Calculated properties

formula & symmetry & method & computed smallest direct gap [eV] & experimental value \\
\hline
ScVO4 & P2/c & r²SCANh & 3.242 & ScVO4 (I41/amd): optical gap = 3.49 eV (77 K, lowest band of the luminescence excitation spectrum) \\